Computed values

Compound	Symmetry	System	Functional	Remark	Calculated band gap [eV]	expt.
(100) TlSe-type KInS₂ surface	I4/mcm, #140	t_film = 15.4 Å	PBEsol+D3	-	2.23	-
(112̄0) rhombohedral intermetallic PtAgBi₆ surface	R3̄, #148	t_film = 7.0 Å	MGGAC	-	0.00	-
tetragonal indium selenide (In₈Se)	I4/mmm, #139	(100) surface plane, t_film = 11.3 Å	hybrid DFT (HSE06)	-	0.00	-
orthorhombic intermetallic TiNb₃Ga₂	Cmmm, #65	-	DFT-PBEsol	-	0.00	-
monoclinic Bi₅SbS₃Te₆	Cm, #8	2D form, 2 ML	HSE06+D3(BJ)	-	0.70	-
monoclinic WMoS₃Se	C2/m, #12	-	rVV10	-	0.77	-
cubic barium radium telluride (Ba₃RaTe₄)	Pm3̄m, #221	-	DFT (r2SCAN)	-	2.06	-
K2PbMoWO8	R3m	-	DD-PBE0	-	5.92	-
Hf3Pt2PdZnIn2	Amm2	(010) surface, 12.9 Å film	hybrid DFT (HSE06)	-	0.00	-
rhombohedral intermetallic RuPt	R3̄m, #166	-	hybrid DFT (HSE06)	-	0.00	-
(100) orthorhombic ordered Mg₀.₅Zn₀.₅Se surface	Pmn2₁, #31	t_film = 6.1 Å	hybrid DFT (HSE06)	-	3.29	-
(001) α-ThCl₄ surface	-	t_film = 12.8 Å	hybrid DFT (HSE06)	-	5.52	-
nickel gold tin antimonide (NiAuSnSb)	-	(112̄0)-oriented film, thickness ≈ 10 Å, indices referred to the ordered cell, Ge substituted for the outermost Sn	HSEsol	-	0.00	-
monoclinic MgGa₂GeO₆	C2/c, #15	-	HSEsol	-	4.02	-
tetragonal cesium aluminum telluride (CsAlTe₂)	I4/mcm, #140	(100) surface plane, t_film = 13.4 Å	hybrid DFT (HSE06)	-	2.98	-
(101̄0) trigonal intermetallic MgSc₃In₂ surface	P3̄m1, #164	t_film = 4.3 Å	HISS	-	0.00	-
triclinic barium bismuth fluoride (BaBi₂F₁₂)	P1̄, #2	2D form, 1 ML	HISS	-	6.16	-
(100) tetragonal intermetallic IrSn₄ surface	P4/nbm, #125	t_film = 9.5 Å	WC	-	0.00	bulk IrSn4 (I41/acd): band gap = 0 eV (a metal, no gap)
ZnGeN2	R3m	(11-20) surface, 9.6 Å film	hybrid DFT (HSE06)	-	1.36	ZnGeN2 (Pna21): band gap = 3.4 eV (vapor-liquid-solid grown, photoluminescence)
(100) tetragonal K₂HgGeSe₄ surface	I4̄2m, #121	t_film = 4.0 Å	hybrid DFT (HSE06)	-	2.75	-
trigonal potassium silver rhenium chloride (KAgReCl₆)	P312, #149	-	hybrid DFT (HSE06)	doubtful	2.71	-
Pd2NiGe4	R-3m	(11-20) surface, 7.7 Å film	DFT-PBEsol	-	0.00	-
(110) tetragonal intermetallic IrRh₂Pt surface	P4/mmm, #123	t_film = 3.8 Å	PBEsol+DMFT	-	0.00	-
intermetallic Fe₂Pd₆Ag	-	(001)-oriented film, thickness ≈ 8 Å, indices referred to the ordered cell, Co substituted for the outermost Fe	hybrid DFT (HSE06)	-	0.00	-
rhombohedral thallium manganese tin chloride (Tl₂MnSnCl₆)	R3̄, #148	(112̄0) surface plane, t_film = 3.7 Å	hybrid DFT (HSE06)	not the ground state	2.47	-
GeP	P-3m1	sheet, 4 layers	rev-vdW-DF2	-	0.00	bulk GeP (C2/m): band gap = 0.9 eV
(101̄0) trigonal intermetallic RuCoCu surface	P3̄m1, #164	t_film = 8.9 Å	hybrid DFT (HSE06)	-	0.00	-
trigonal Rb₆Te₅Se	P31m, #157	-	hybrid DFT (HSE06)	-	1.29	-
triclinic Rb₂Cd₂OSe₂	P1̄, #2	-	hybrid DFT (HSE06)	-	2.37	-
Hf2Zr2TiN5	I4mm	(110) surface, 6.7 Å film	vdW-DF-cx	-	0.00	-
(010) orthorhombic intermetallic LaNi₂Al₅ surface	Immm, #71	t_film = 10.5 Å	hybrid DFT (HSE06)	-	0.00	-
TiNb2Si6	C222	-	MGGAC	-	0.00	-